* TiSc2Na2KSe6 in C2/m: r2SCAN (remark: the magnetic order is undecided) maximum atomic magnetic moment μ_max 0.84 Bohr magnetons, μ_0M_s 0.01 T, min(E_non-FM) − EFM 0.0 meV per magnetic atom
* RuZr2O6 in P42/mnm: r2SCAN cell volume per atom 12.2 A^3/atom
* CuFeC in R-3m: r2SCAN (remark: the magnetic order is undecided) net magnetization 0.92 μB per atom
* LaCmAu2 in P21/m: r2SCAN maximum atomic magnetic moment μ_max 6.93 Bohr magnetons, min(E_non-FM) − EFM -37 meV per magnetic atom
* PbHg4Li5Sb3 in P-43m: r2SCAN+rVV10 net magnetization 0.00 μB per atom
* NbZrCuO5 in P21/c, spin polarization neglected: r2SCAN+rVV10 volumetric mass density 5.71 g/cm³, cohesion energy 6.64 eV per atom
* InSiPS2 in Cc: r2SCAN+rVV10 ΔHf -0.52 eV per atom
* GaSr3O2 in P21/m: r2SCAN ΔHf -1.97 eV per atom
* nickel disulfide in P21/c: r2SCAN+rVV10 computed band gap 0.00 eV [experiment: NiS2 (cubic pyrite, Pa-3): band gap 0.3 eV (300 K, optical studies)]
* KClF6 in R-3: diffusion Monte Carlo on cohesion (with LDA's fixed nodes) E_coh (DMC) 1.93 eV per atom
* Ir2VO7 in P21/c: r2SCAN+rVV10 ΔHf -1.45 eV per atom
* wurtzite cadmium oxide: r2SCAN K0 101 GPa [experiment: CdO (Fm-3m): bulk modulus 140 GPa]
* AcS2 in P-1, start: r²SCAN: derived from DFT (r2SCAN) starting DFT (r2SCAN) gap for G0W0 0.98 eV
* Lu3O4 in P-1: r2SCAN cell volume per atom 15.1 A^3/atom
* Pd4MnH in Amm2: r2SCAN maximum atomic magnetic moment μ_max 4.31 Bohr magnetons, μ_0M_s 0.74 T, modulus of the electron spin polarization P(EF) 28 %, min(E_non-FM) − EFM 12 meV per magnetic atom
* Be3SiS5 (10-10) in P63mc: r2SCAN E_surf 0.09 J/m^2
* BeFe2Si in I4/mmm: r2SCAN net magnetization 0.00 μB per atom
* PdCa2As in Amm2: r2SCAN ΔHf -0.98 eV per atom
* Pd2O5S in P-1: r2SCAN+rVV10 volumetric mass density 5.58 g/cm³, E_hull (compound itself excluded from the hull) 231 meV/atom, cohesion energy 4.02 eV per atom, electronic DOS g(EF) 0.40 per eV per atom
* SiTe2Se2 in P1: r2SCAN+rVV10 net magnetization 0.00 μB per atom
* 4H-barium manganite: r2SCAN r²SCAN-calculated μ_0M_s 0.00 T
* AlTaOs2 (331) in Fm-3m: r2SCAN E_surf 3.46 J/m^2
* V2TaC2 in R-3m: r2SCAN ΔHf -0.57 eV per atom
* MoFeCsO5 in P3121: r2SCAN volumetric mass density 3.57 g/cm³, E_hull (compound itself excluded from the hull) 56 meV/atom, cohesion energy 5.17 eV per atom